Simulation summary

1. MgO2 in R-3m, +5.4% shear strain between [1-100] and [0001]: HSE06@PBE calculated band gap 4.54 eV [measured: MgO2 (Pa-3): optical gap 4.41 eV (nanostructure, UV-Vis absorption)]
2. Cd2ZnS2Se in Cm: HSE06@PBE calculated band gap 2.01 eV
3. Pb₂Bi₂Se₅ in P3̄m1: GW (G₀W₀@PBEsol) calculated band gap 0.58 eV
4. ordered LiCa₀.₅Sr₀.₅H₃ in P4/mmm: DFT-PBE calculated band gap 1.57 eV
5. zinc blende ZnS in F4̄3m: PBE+D3 calculated band gap 2.09 eV [measured: band gap 3.7 eV (zinc blende)]
6. Cr₃Fe₃Sn₂ in P6̄m2, ε_[0001] = -1%, uniaxial: DFT-PBE calculated band gap 0.00 eV
7. In₆Te₃SeS₂, 2D form: DFT-r2SCAN calculated band gap 1.79 eV
8. Ti₄CoAlN₂ in P6̄m2, ε_[0001] = +3%, uniaxial: SCAN calculated band gap 0.00 eV